{"compound": "ZnAuNiY", "space_group": "R3m, No. 160", "method": "r2SCAN", "remark": "without LO-TO splitting", "ω_max(Γ) [cm-1]": 218}
{"compound": "BiHgNa₂", "space_group": "Cmcm, No. 63", "system": "cell parameters taken from Na₂AuBi", "method": "PBEsol", "remark": "without LO-TO splitting", "ω_max(Γ) [cm-1]": 189}
{"compound": "Al₅TaTi₂", "space_group": "Pmmm, No. 47", "method": "r2SCAN", "remark": "without LO-TO splitting", "ω_max(Γ) [cm-1]": 364}
{"compound": "BiScSr₂O₆", "space_group": "R3̄, No. 148", "method": "HSE06", "remark": "without LO-TO splitting", "ω_max(Γ) [cm-1]": 733}
{"compound": "Ni2AuSn2", "space_group": "P3m1", "system": "at 3 GPa", "method": "PET-OMat-S (machine-learned potential)", "remark": "without LO-TO splitting", "ω_max(Γ) [cm-1]": 236}
{"compound": "Nb2CN", "space_group": "P3m1", "method": "r2SCAN", "remark": "without LO-TO splitting", "ω_max(Γ) [cm-1]": 644}
{"compound": "PtRh₂Hf", "space_group": "P4/mmm, No. 123", "method": "HSE06", "remark": "without LO-TO splitting", "ω_max(Γ) [cm-1]": 219}
{"compound": "Zn₂SrP₂", "space_group": "P3̄m1, No. 164", "method": "PBEsol", "remark": "without LO-TO splitting", "ω_max(Γ) [cm-1]": 298, "observed": "Zn2SrP2 (P-3m1): highest zone-centre phonon 313 cm⁻¹ (film, Raman)"}
{"compound": "AuNi₂ZnN", "space_group": "P4/mmm, No. 123", "system": "cell parameters taken from MgNi₂AuN", "method": "r2SCAN", "remark": "without LO-TO splitting", "ω_max(Γ) [cm-1]": 539}
{"compound": "Fe6AlGaSi4", "space_group": "I4/mmm", "system": "+3% uniaxial strain along [001], other dimensions held", "method": "r2SCAN", "remark": "without LO-TO splitting", "ω_max(Γ) [cm-1]": 424}
{"compound": "GaCo₂Hf", "space_group": "Fm3̄m, No. 225", "system": "-1% [111] uniaxial strain", "method": "r2SCAN", "remark": "without LO-TO splitting", "ω_max(Γ) [cm-1]": 227}
{"compound": "Cu (copper)", "space_group": "R3̄m, No. 166", "method": "PET-OMAD-S (machine-learned potential)", "remark": "without LO-TO splitting", "ω_max(Γ) [cm-1]": 227}
{"compound": "HfY₂MgO₆", "space_group": "R3̄, No. 148", "method": "PBEsol", "remark": "without LO-TO splitting", "ω_max(Γ) [cm-1]": 691}
{"compound": "Hf2GeS4Se2", "space_group": "Cm", "system": "-1.5% uniaxial strain along [010], other dimensions held", "method": "rVV10", "remark": "without LO-TO splitting", "ω_max(Γ) [cm-1]": 345}
{"compound": "LiRh₂Zr", "space_group": "P4/mmm, No. 123", "system": "strained +2.4% in shear between [110] and [001]", "method": "HSE12", "remark": "without LO-TO splitting", "ω_max(Γ) [cm-1]": 454}
{"compound": "Mo2W2Se7S", "space_group": "Cm", "system": "-1% uniaxial strain along [001]", "method": "r2SCAN+D3(BJ)", "remark": "without LO-TO splitting", "ω_max(Γ) [cm-1]": 414}
{"compound": "AgZnPO4", "space_group": "I-4", "method": "SevenNet-0 (machine-learned potential)", "remark": "without LO-TO splitting", "ω_max(Γ) [cm-1]": 953}
{"compound": "Sr₂SiO₄ (strontium orthosilicate)", "space_group": "I4/mmm, No. 139", "method": "PBEsol", "remark": "without LO-TO splitting", "ω_max(Γ) [cm-1]": 611}
{"compound": "Al₃Rh₂Mo", "space_group": "P4/mmm, No. 123", "method": "PBEsol", "remark": "without LO-TO splitting", "ω_max(Γ) [cm-1]": 401}
{"compound": "FeV₂", "space_group": "P3̄m1, No. 164", "system": "at 2.5 GPa", "method": "PBEsol", "remark": "without LO-TO splitting", "ω_max(Γ) [cm-1]": 322}
{"compound": "LaH2I", "space_group": "R-3m", "system": "+4.5% shear strain between [11-20] and [1-100]", "method": "rVV10", "remark": "without LO-TO splitting", "ω_max(Γ) [cm-1]": 1056}
{"compound": "SrBeSbH", "space_group": "P3m1", "system": "-3% uniaxial strain along [0001]", "method": "r2SCAN", "remark": "without LO-TO splitting", "ω_max(Γ) [cm-1]": 1547}
{"compound": "PbNb₂O₆ (lead metaniobate)", "space_group": "C2/m, No. 12", "method": "r2SCAN", "remark": "without LO-TO splitting", "ω_max(Γ) [cm-1]": 834}
{"compound": "ZrSeH2", "space_group": "R3m", "method": "PBEsol", "remark": "without LO-TO splitting", "ω_max(Γ) [cm-1]": 1353}